Calculated properties

Compound  Space group  System  Functional  Remark  Result  experiment
cubic K₂TeCl₆  -  under 2 GPa  GGA-PBEsol  -  atomic volume 25.8 Å^3/atom  K2TeCl6 (Fm-3m) at ambient pressure: volume = 28.96 Å³/atom (diffraction)
SnMgO₂  P4mm, #99  -  LDA  -  E_form -2.08 eV/atom  -
CdZn2O3  P3m1  -  HSE06@PBE  -  calculated direct gap Eg,dir 1.438 eV  -
TaNb₃P₄  C2, #5  uniaxial [100] strain of -1%  LDA  -  strain energy 1.931 meV atom⁻¹; uniaxial stress σ (positive in tension) -4.009 GPa  -
SnSbF  P-6m2, #187  -  LDA  -  atomic volume 19.7 Å^3/atom  -
BeZnO2  P3m1  -1% uniaxial strain along [1-100]  PBE0@PBE  -  calculated direct gap Eg,dir 4.671 eV  -
Pb2HfNbO6  P4/mmm  -  GGA-PBEsol  -  lowest q = 0 optical phonon frequency ν_opt (minus sign if imaginary) -72.16 cm-1  -
tetragonal BaTiO₃  P4mm, #99  (001) in-plane biaxial strain of +2%  GGA-PBE  without LO-TO splitting  maximum zone-center phonon frequency (no LO-TO splitting) 534 cm-1  unstrained BaTiO3 (P4mm): highest zone-centre phonon = 515 cm⁻¹ (single crystal, Raman)
P3-type NaVS₂  -  -  GGA-PBE  -  E_form -1.02 eV/atom  -
LiZnP  F-43m, #216  uniaxial [110] strain of +2.25%  SCAN  -  atomic volume 15.6 Å^3/atom  unstrained LiZnP (F-43m): volume = 16.08 Å³/atom (diffraction)
Zr₃NbN₄  Cmmm, #65  -  WC  -  electronic density of states near the Fermi level (within about 0.2 eV) 0.375 states/eV per atom  -
Co2PAsSe6  Cm  -  rev-vdW-DF2  -  crystallographic density Dx 5.530 g cm⁻³; nearest-neighbor distance averaged over all atoms 2.332 Å; unit-cell parameter a 6.225 Å; lattice constant b 10.77 Å; length of lattice vector c 6.510 Å; cell angle beta (conventional cell) 106.2 °  -
Ga₃AlSb₃As  Amm2, #38  -  MACE-MPA-0 (machine-learned potential)  -  G_VRH 26.55 GPa; Hill-averaged Young's modulus 67.88 GPa  -
Ta2O5  Pmmn  -2.25% biaxial strain in the (100) plane  PET-OMAD-S (machine-learned potential)  doubtful  strain energy 21.36 meV atom⁻¹; mean biaxial stress (tension positive) -11.04 GPa  -
MgPb  P4/mmm, #123  (001) in-plane biaxial strain of +2.4%  LDA  -  electronic density of states near the Fermi level (within about 0.2 eV) 0.424 states/eV per atom; average band velocity magnitude at EF 13.00 10⁵ m/s; mean biaxial stress (tension positive) -0.253 GPa  -
Ba₂AgSb  Fm-3m, #225  (001) in-plane biaxial strain of +1.5%  GGA-PBEsol  -  strain energy 3.158 meV atom⁻¹; mean biaxial stress (tension positive) 0.975 GPa  -